r2SCAN gives Ca3Pt2Zn2P4 (calcium platinum zinc phosphide) (P-3m1) a cell volume per atom of 19.6 Å³ per atom.

PBEsol gives CuSO4 (cupric sulfate) (P-1) a frontier d-band width of 0.93 eV, a maximum hopping amplitude t_max of the frontier d bands of 0.075 eV, a dimensionality of the strong-hopping network of 2 and an on-site energy spread within the frontier d manifold of 0.00 eV.

r2SCAN predicts that LaSbO4 (lanthanum orthoantimonate) (P2/c) has a cell volume per atom of 14.1 Å³ per atom.

r²SCAN+U gives La2CoAl2O7 (P-421m) a ρ_calc of 5.00 g cm⁻³ and a decomposition energy (negative if stable) of 87 meV/atom.

HSE06 gives CoO(OH) (Pca21) a computed E_g^dir of 3.73 eV.

In experiments on MnB2 (AlB2 type, P6/mmm), the saturation moment per atom is 0.0833 μB (bulk magnetic measurements). In experiments on MnB2 (P6/mmm), the ordered moment is 2.6 μB (powder, for Mn, neutron diffraction). r2SCAN predicts that ReB2-type manganese diboride (P63/mmc) has a maximum local moment m_max of 0.60 μ_B, a spontaneous magnetization of 0.00 T, a modulus of the electron spin polarization P(E_F) of 0.0 % and an energetic preference for ferromagnetism over the lowest-lying alternative ordering of -11 meV per magnetic atom.

r2SCAN predicts that the W-Fe-Al compound WFe4Al3 (I4/mmm) has a computed band gap E_g of 0.00 eV.

PBE gives CrV4N5 (chromium vanadium nitride) (Amm2) a cell volume per atom of 8.5 Å³ per atom.

HSE06 predicts that WOBr3 (P42/mnm) has a computed band gap E_g of 1.02 eV.

r²SCAN+rVV10 gives RbLaS2 (rubidium lanthanum sulfide) (R-3m) a ρ_calc of 3.95 g cm⁻³, a decomposition energy (negative if stable) of -144 meV/atom and an E_coh of 4.99 eV atom⁻¹.

r²SCAN+rVV10 predicts that Ag2 Ge1 Te3 (Cc) (gap: HSE06, wavelength: 589, thickness: 500) has a computed Kane parameter E_p for the transition across the lowest direct bandgap of 1.70 eV.

a learned potential, on a structure that the potential relaxed and DFT didn't gives BeNi3S4 (beryllium nickel sulfide) (P-4m2) a volume of the MLFF-optimized structure without DFT optimization of 15.38 Å³ per atom, a formation energy from a machine-learning potential on its own relaxed structure without DFT relaxation of -0.618 eV atom⁻¹ and a MLIP energy above competing phases (MLIP-relaxed structure, no DFT relaxation) of 62 meV/atom.

r²SCAN+rVV10 gives B1 Cd1 F7 Mg1 (P-3) a computed band gap E_g of 5.92 eV.

r2SCAN gives LiIrF4 (P2/c) (no spin) a cell volume per atom of 11.2 Å³ per atom.

HSE06 predicts that Bi2Cd3I12 (P622) has a computed band gap E_g of 3.59 eV.

r2SCAN predicts that Cr1 O2 S1 Y1 (Imma) has a maximum local moment m_max of 2.44 μ_B, a spontaneous magnetization of 0.00 T and an energetic preference for ferromagnetism over the lowest-lying alternative ordering of -30 meV per magnetic atom.

PBE force theorem, mean field predicts that LiMnAs (P4/nmm) (transition: Néel) has a MFA Néel temperature from force-theorem J_ij of 1115 K.

r2SCAN gives CeRu2Al (Fm-3m) a cell volume per atom of 16.7 Å³ per atom.

r²SCAN+rVV10 gives CuNiF6 (R-3) (remark: the magnetic order is undecided) a maximum local moment m_max of 1.05 μ_B, a spontaneous magnetization of 0.14 T and a modulus of the electron spin polarization P(E_F) of 100 %.

r2SCAN predicts that Ni2FeGe (nickel iron germanide) (Fm-3m) has a magnetization M of 0.00 μ_B/atom.

r²SCAN+rVV10 predicts that H6 Mn5 N2 Se5 (Imm2) has a ρ_calc of 3.75 g cm⁻³ and an E_coh of 3.68 eV atom⁻¹.

optB86b-vdW gives LuBi2O4I (P4/mmm) a computed band gap E_g of 1.50 eV.

r²SCAN+U predicts that ZrVF6 (zirconium vanadium fluoride) (R-3) has a maximum local moment m_max of 2.26 μ_B, a spontaneous magnetization of 0.00 T and an energetic preference for ferromagnetism over the lowest-lying alternative ordering of -3 meV per magnetic atom.

r2SCAN gives the Pd-Pt-Au compound Pd2PtAu (R-3m) an E_form of -0.04 eV atom⁻¹.